Calculated properties

| formula | symmetry | system | theory | computed VBM–CBM gap [eV] | observed |
|---|---|---|---|---|---|
| zinc-blende CdS | F-43m | at 4 GPa | HSE06@PBE | 2.2 | CdS (sphalerite, F-43m) at ambient pressure: band gap 2.42 eV (298 K) |
| HfCdZnGeO6 | R3 | - | mBJ | 4.3 | - |
| MgCl2 | Pnnm | - | HSE06 | 6.4 | MgCl2 (R-3m): band gap 7.5 eV (estimated from Cl K X-ray emission and absorption spectra) |
| CsCNS | Pnma | under biaxial strain of +0.5% in the (001) plane | HSE06@PBE | 5.4 | - |
| GeSi5 | Imm2 | [100]–[001] shear strain: +1.2% | HSE06@PBE | 1.1 | - |
| Sr2HfZrO6 | Amm2 | - | r²SCAN | 4.2 | - |
| AlYO3 | R-3c | under biaxial strain of -1.5% in the (0001) plane | GGA-PBEsol | 5.1 | - |
| H | I4/mmm | +2.4% strain applied along the [001] axis | rev-vdW-DF2 | 8.8 | H2 (solid, P63/mmc): optical gap 10.9 eV (electronic excitation threshold at zero pressure) |